Task: estimate the MACE-MPA-0 (machine-learned potential) result for β-quartz GeO2 [P6222].
Answer: ΔH_f -1.74 eV per atom
As measured, GeO2 (phase not stated) has a formation enthalpy of -580 kJ/mol (298 K).

Task: estimate the DFT (PBEsol) result for WTa3C2N2 [Pmm2].
Answer: density of states within about 0.4 eV of the Fermi energy 0.387 states/eV per atom

Q: What does DFT (PBEsol) give for a (001) slab of InAu5Pd6 [Immm] (thickness t = 12.5 Å)?
A: The density of states within about 0.2 eV of the Fermi energy is 0.498 states/eV per atom.

Q: What does hybrid DFT (HSE06) give for hydrogen-site chlorine (site 1 of 3) in Rb4FrH5 [Immm] (on 1 of 15 sublattice sites)?
A: The calculated largest gap near E_F is 3.794 eV and the calculated energy gap between occupied and unoccupied states is 3.794 eV.

Q: What does BEEF-vdW give for neutral iron on the platinum site in Ni3Pt2Fe3 [Pmmm] (32-atom supercell, referenced to the pure elements) (remark: doubtful: it includes the strain energy of another functional's geometry)?
A: The E_f is 0.60 eV.

Q: What does DFT (r2SCAN) give for O substituting for C (site 1 of 2) in Nb4AlC3 [P63/mmc] (4.17% O)?
A: The unit-cell edge length a is 3.146 angstrom, the c is 24.24 angstrom, the mean dopant-site bond length (CN = 6) is 2.338 angstrom and the relative change in volume per atom is 0.115 %.

Q: What does hybrid DFT (HSE06) give for Pt3Ti5 [P63/mcm]?
A: The density of states within about 0.4 eV of the Fermi energy is 0.640 states/eV per atom.

Q: What does AM05 give for ZrSi2 [Cmcm]?
A: The density of states within about 0.4 eV of the Fermi energy is 0.254 states/eV per atom.

Task: estimate the DFT (PBEsol) result for tin-site indium in SnGa2CdO6 [C2/c] (on 1 of 4 sublattice sites).
Answer: total spin magnetic moment of the cell 1 μB and highest spin moment of any atom 0.190 μB

Q: What does DFT (PBEsol) give for a (100) slab of Ni6GeTe2 [I4mm] (thickness t = 3.7 Å)?
A: The mean nearest-neighbor separation is 2.384 angstrom, the extent of the slab's atomic coordinates along the surface normal is 3.501 angstrom and the smallest interatomic separation is 2.296 angstrom.

Task: estimate the PET-OMat-S (machine-learned potential) result for silicon-site zinc in Ni3CaSi2 [P6/mmm] (on 1 of 12 sublattice sites).
Answer: energy of substitution 0.81 eV

Q: What does DFT (PBEsol) give for a (010) film of ScAsTe (about 8 Å thick (on the ordered crystal's own axes), with Sb for the outermost As)?
A: The mean nearest-neighbor separation is 2.777 angstrom, the thickness t measured between outermost atomic centres is 6.362 angstrom and the nearest-neighbor distance between a substituted site and the rest of the film is 2.712 angstrom.

Task: estimate the hybrid DFT (HSE06) result for a (010)-oriented slab of Fe2PVO7 (film thickness ca. 8 Å, Miller–Bravais indices {11-20} in the underlying hexagonal lattice) (remark: doubtful: this k-mesh is coarse for a metal).
Answer: ionization energy 5.85 eV

Task: estimate the r2SCAN+rVV10 result for a neutral molybdenum vacancy (site 2 of 3) in VMo3SeTe7 [P3m1] (36-atom supercell, referenced to the pure elements).
Answer: E_f 3.79 eV

Task: estimate the DFT-LDA result for V2WSi5Ge [C2] (remark: doubtful: it includes the strain energy of another functional's geometry).
Answer: mixing enthalpy with respect to C222 V2WSi6 and C222 V2WGe6 17.15 meV atom⁻¹

Q: What does r2SCAN+D3(BJ) give for BiCaBa2O6 [R-3]?
A: The ΔH_f is -2.30 eV per atom.

Q: What does DFT (r2SCAN) give for a neutral Cr-on-Si antisite in CrSi2 [Fddd] (36-atom cell, Si-rich) (remark: doubtful)?
A: The E_f is 1.91 eV.

Q: What does rVV10 give for NbF4 [I4/mmm]?
A: The calculated electronic band gap is 0.00 eV.

Q: What does DFT (r2SCAN) give for Pt3VTiSi5 [P3m1]?
A: The unit-cell edge length a is 3.871 angstrom and the c is 12.59 angstrom.

Q: What does HISS give for zinc-site cadmium (site 4 of 6) in Zn3S2Se [Pm] (on 1 of 12 sublattice sites)?
A: The calculated largest gap near E_F is 3.237 eV and the calculated energy gap between occupied and unoccupied states is 3.237 eV.

Task: estimate the DFT-LDA result for a (10-10) slab of AuYSi [P-62m] (thickness t = 6.0 Å) (remark: doubtful: it includes the strain energy of another functional's geometry).
Answer: surface energy per unit area 1.96 J/m2

Q: What does PET-OMAD-S (machine-learned potential) give for a neutral barium vacancy in Mg2BaP2 [I4/mmm] (45-atom supercell, referenced to the pure elements)?
A: The E_f is 4.04 eV.

Q: What does DFT (r2SCAN) give for Cu2PdPt [Fm-3m]?
A: The cell volume per atom is 13.3 Å3/atom.

Task: estimate the HSEsol result for a (101) slab of Ga4Mn2Y [I4/mmm] (thickness t = 12.1 Å).
Answer: WF 4.49 eV

Q: What does DFT (r2SCAN) give for SnZn3Pb4Se4Te4 [C2/m]?
A: The cell volume per atom is 27.9 Å3/atom.

Q: What does hybrid DFT (HSE06) give for copper-site zinc in orthorhombic CuGeO3 [Pmma] (on 1 of 6 sublattice sites) (remark: not the ground state)?
A: The calculated largest gap near E_F is 3.251 eV, the calculated energy gap between occupied and unoccupied states is 3.251 eV, the total spin magnetic moment of the cell is 5 μB and the highest spin moment of any atom is 0.776 μB.
Measurements on undoped CuGeO3 (Pmma) find an optical gap of 3.5 eV (roughly, at an unstated temperature, from the absorption edge).

Q: What does DFT (r2SCAN) give for a neutral Si-on-Cr antisite in LaCr2Si2C [P4/mmm] (24-atom cell, from the pure elements) (remark: doubtful: the cells may be in different spin or electronic states, so their differences needn't come from the stated change)?
A: The E_f is 0.93 eV.

Q: What does optB88-vdW give for neutral argon in an interstitial position in Sn2AgTeSe3 [R-3m] (28-site supercell) (remark: doubtful: a reported test of magnetic order or of stability may not show what is said of it)?
A: The density of states within about 0.4 eV of the Fermi energy is 0.308 states/eV per atom.

Task: estimate the DFT (r2SCAN) result for a nanosheet of PtSn2Hf2Se10 [Cm] (1L) (remark: doubtful: it includes the strain energy of another functional's geometry).
Answer: ΔH_f -0.85 eV per atom

Q: What does DFT (PBEsol) give for neutral tantalum on the titanium site (site 1 of 2) in TaTi5Sb2 [P-4m2] (32-atom supercell, referenced to the pure elements)?
A: The E_f is 0.55 eV.

Q: What does DFT (r2SCAN) give for GaRhHfMg [F-43m]?
A: The index of refraction at 193 nm is 1.460 and the imaginary part of the refractive index at 193 nm is 2.310.

Q: What does DFT (PBEsol) give for La6AuIn2 [P-62m]?
A: The density of states within about 0.4 eV of the Fermi energy is 1.206 states/eV per atom.